Simulation summary

TaTi [#65], +3% biaxial strain in the (001) plane, other dimensions held by DFT-PBE -> theoretical VBM–CBM gap 0.00 eV
ordered Sn₀.₁Si₀.₉ [#119], +1% uniaxial strain along [001], other dimensions held by DFT-PBEsol -> theoretical VBM–CBM gap 0.21 eV
CuCoGe₂ [#31], +1% biaxial strain in the (100) plane, other dimensions held by DFT-PBE -> theoretical VBM–CBM gap 0.00 eV
GaInAsBi [#156], +2% biaxial strain in the (11-20) plane by DFT-PBEsol -> theoretical VBM–CBM gap 0.00 eV
Mo4S5Se3 [Pm], -2.4% biaxial strain in the (001) plane by GW (G0W0 from PBE) -> theoretical VBM–CBM gap 1.13 eV
Ti₂Sr₂O₃Se₃ [#65] by DFT-HSE06 (remark: doubtful: the step to a band edge, which was taken from another method's bands, may not hold here) -> theoretical VBM–CBM gap 0.88 eV
MnS₂ [#58], +3% biaxial strain in the (001) plane by RPBE -> theoretical VBM–CBM gap 0.00 eV [lab value: unstrained MnS2 (Pa-3): band gap = 2.0 eV (approximate value quoted from Zhou et al.)]
CuW [#129] by SCAN -> theoretical VBM–CBM gap 0.00 eV
ordered In₀.₂₅Ga₀.₃₇₅Al₀.₃₇₅N [#8], +1% uniaxial strain along [001] by DFT-PBE -> theoretical VBM–CBM gap 1.24 eV
GeSc2Te4, sheet, +2.4% uniaxial strain along a shortest lattice vector by DFT-HSE06 -> theoretical VBM–CBM gap 1.35 eV
Ru₃CrSi₄ [#146], on the lattice of CrCo3Si4 by DFT-PBE -> theoretical VBM–CBM gap 0.00 eV
NiCdCl₄ [#12], +1.2% uniaxial strain along [010] by DFT (LDA) -> theoretical VBM–CBM gap 0.72 eV
In [#221] by PW91+SOC -> theoretical VBM–CBM gap 0.00 eV [lab value: In (I4/mmm): band gap = 0 eV (a metal, no gap)]
1T-RhTe2 [P-3m1], +2.4% biaxial strain in the (0001) plane, other dimensions held by r2SCAN+rVV10 -> theoretical VBM–CBM gap 0.00 eV [lab value: unstrained RhTe2 (phase not stated): band gap = 0 eV (a metal, no gap)]
h-BN [#194], -0.5% biaxial strain in the (0001) plane by HSE06@PBE -> theoretical VBM–CBM gap 4.85 eV [lab value: unstrained BN (hexagonal, P63/mmc): band gap = 6.5 eV (approximate value)]
Al₃Ga₃NAs₅ [#25] by DFT-PBE -> theoretical VBM–CBM gap 0.50 eV
hexagonal close-packed Li, -1% uniaxial strain along [11-20] by optB88-vdW -> theoretical VBM–CBM gap 0.00 eV [lab value: unstrained Li (phase not stated): band gap = 0 eV (a metal, no gap)]
I [Fmmm], at 2 GPa by vdW-DF-C09 -> theoretical VBM–CBM gap 0.00 eV [lab value: I (Cmce) at ambient pressure: band gap = 1.3 eV]
SiGe [P-3m1] by DFT-PBEsol (remark: doubtful: the gap is so narrow that the bands may be crossed or inverted) -> theoretical VBM–CBM gap 0.06 eV [lab value: Si0.5Ge0.5 (alloy, amorphous): optical gap = 1.43 eV (film, hydrogenated a-Si,Ge:H, about 50 at.% Ge, magnetron sputtered, Tauc plot)]
Li3Hg2SbO6 [C2/m] by HSE06@PBE -> theoretical VBM–CBM gap 2.03 eV
ZrMoS4, sheet, +3.6% biaxial strain in its plane by DFT-PBE (remark: doubtful: the gap is so narrow that the bands may be crossed or inverted) -> theoretical VBM–CBM gap 0.06 eV
HfNiF₆ [#225] by B3LYP -> theoretical VBM–CBM gap 6.10 eV
Al₃P₂As [#44] by HSE06@PBE -> theoretical VBM–CBM gap 2.18 eV
sellaite (MgF₂), +1% biaxial strain in the (001) plane by HSE06@PBE -> theoretical VBM–CBM gap 9.28 eV [lab value: unstrained MgF2 (P42/mnm): band gap = 12.0 eV]